Simulation summary

According to MACE-MPA-0 (machine-learned potential), a neutral O interstitial (Oᵢ) in low cristobalite (SiO₂) (24-atom cell, O-rich) has a defect formation enthalpy ΔH_f of 1.78 eV.

At the LDA level, BAs (P6₃/mmc, No. 194) shows an atomic volume of 17.7 Å³ per atom. Experiment gives BAs (F-43m) a volume of 13.63 Å³/atom (diffraction).

At the r2SCAN level, sphalerite-type CdTe shows a calculated E_g^dir of 1.101 eV. Measurements on CdTe (F-43m) find a band gap of 1.5 eV (sphalerite, at Γ).

At the LDA level, the (101̄0) surface plane of copper indium aluminum oxide (Cu₂InAlO₄) (P3̄m1, No. 164) (5.3 Å film) shows an EA of 4.81 eV.